Al1 In1 S3 Se1 Zn1 in P1 by PBEsol => bulk modulus 41 GPa
Pd7 Zn1 in I4/mmm by PET-OMAD-S (machine-learned potential) => bulk modulus 185 GPa
Sc2NiGa3 in P3m1 by MACE-MPA-0 (machine-learned potential) => bulk modulus 83 GPa
Ti3TaGa2N2 in P3m1 by MACE-MPA-0 (machine-learned potential) => bulk modulus 163 GPa
Al1 Rh4 Ti1 Zn2 in P4/mmm by PBEsol => bulk modulus 213 GPa
LaTa2Ru3 in P4/mmm by PET-OMAD-S (machine-learned potential) => bulk modulus 170 GPa
ScVO4 (scandium vanadate) in Cmcm by PBEsol => bulk modulus 87 GPa; vs measured: ScVO4 (zircon, I41/amd): bulk modulus = 178 GPa (300 K, high-pressure powder XRD)
Al2 Ga1 P2 Sb1 in I-4m2 by PBEsol => bulk modulus 72 GPa
Bi1 Br3 Cl3 Hg1 Na1 in P1 by PBEsol => bulk modulus 10 GPa
La2 Pt1 Se1 in R-3m by PBEsol => bulk modulus 71 GPa
BaZnOSe in Cmcm by PET-MAD-S 1.6+D3(BJ) (machine-learned potential) => bulk modulus 61 GPa
Al2 Sc1 Sr1 in Amm2 by PBEsol => bulk modulus 42 GPa